DFT results

[a hybrid's calculation of manganese's light (HSE06 ΔSCF on r2SCAN+U's structure, scaled to measurement)] Sr₂Ca₂Be₃SO₄F₁₂ [P-4m2]: energy of Mn²⁺'s emission = 2.68 eV
[r2SCAN] ecandrewsite (TiZnO₃), (0001) surface: ionization energy = 6.59 eV
[r2SCAN] RuO2 [Pa-3]: shear modulus = 159 GPa, Young's modulus = 399 GPa
[r2SCAN] HfScHo₂B₈ [P6/mmm], (10-13) surface: surface energy = 2.57 J/m2
[PBEsol] B2 AlPd, compare: structure: band gap in PBEsol = 0.00 eV
[HSE06] stibiotantalite (TaSbO₄): calculated band gap = 4.18 eV; vs experiment: band gap = 3.7 eV (powder, diffuse reflectance)
[r2SCAN+Gutzwiller] Ti3Ge [I-4]: mass enhancement by the Gutzwiller approximation = 1.10, electronic heat capacity coefficient γ by the Gutzwiller approximation, per formula unit = 9.6 mJ/(mol K²), root-mean-square local moment along one axis by the Gutzwiller approximation, on the most magnetic site = 1.58 μB
[r2SCAN+U] MoSc₃O₆ [R-3], (11-23) surface: ionization energy = 4.76 eV
[r2SCAN] Zr₂O₃ [P-4m2]: net moment = 0.00 μB/atom
[r2SCAN] Al₉Ba₄ [I4/mmm]: volume = 30.6 Å³/atom
[r2SCAN] Au₂MoW₂Si₅ [P4/nmm]: net moment = 0.00 μB/atom
[HSE06] BiO₄N [Aem2]: calculated band gap = 4.30 eV
[PET-MAD, on a structure that it relaxed and DFT didn't] Na2PaI6 [Pnnm], (110) surface, slab: large: adsorption energy of CO by a learned potential, which relaxed the structure = -0.47 eV
[r2SCAN] Al₂MgGe₂N₄ [P-3m1]: bulk modulus = 58 GPa
[r2SCAN] ZnLuAsO [P4/nmm], (102) surface: surface energy = 0.75 J/m2
[PBEsol] Sc₂CsOTe₂ [P4/mmm]: density = 5.15 g/cm³, energy above competing phases = -4 meV/atom, states at Fermi level = 0.42 per eV per atom
[r2SCAN] In₂ZnSiAs₄ [I-4]: shear modulus = 37 GPa, Young's modulus = 93 GPa
[r2SCAN] Nb2PtC [P63/mmc]: volume = 14.3 Å³/atom
[HSE06] Ge₂Si₁₇ [R3]: calculated band gap = 1.12 eV
[r2SCAN] Hf₂N₂Te [P-3m1]: energy of formation = -1.65 eV/atom
[r2SCAN+rVV10] AgInC₂O₆ [P6₃/m]: energy of formation = -1.41 eV/atom
[r2SCAN+rVV10] MgSc2HfTe6 [Fdd2]: energy of formation = -1.16 eV/atom
[r2SCAN] LaO₃ [P-4m2]: largest atomic moment = 0.30 μB, magnetisation = 0.00 T, lead of parallel spins over the best other order = -1.1 meV per magnetic atom
[r2SCAN] PtNi₃Mg₂ [Cmcm]: volume = 13.9 Å³/atom
[derived from HSE06, and from the study of doping limits (r2SCAN, against HSE06's band edges)] Na2Sc2SnS6 [C2/m]: span between the two doping limits = 0.59 eV
[r2SCAN0] Hf₁₅LaSr₁₆O₄₇F [P1]: density = 7.53 g/cm³, energy above competing phases = 31 meV/atom
[r2SCAN] In₂PbSrGe₈N₁₄ [P3]: energy of formation = -0.20 eV/atom
[r2SCAN+rVV10] NiMgO₃ [P-31c], (0001) surface: semilocal ionisation energy = 8.09 eV, semilocal electron affinity = 6.78 eV
[HSE06] Ti₄Cu₂O₉ [C2/m]: calculated least direct gap = 2.58 eV
[r2SCAN, from the Fermi surface] cubic Laves phase Co₂Lu: mean plasma frequency = 3.47 eV
[r2SCAN] Hf₈Si₈PS₇ [P4mm]: bulk modulus = 143 GPa
[r2SCAN] L12 MnPt3 [Pm-3m]: net moment = 1.14 μB/atom; vs experiment: net moment = 1.01 μB/atom (give or take 0.08, on a bulk sample)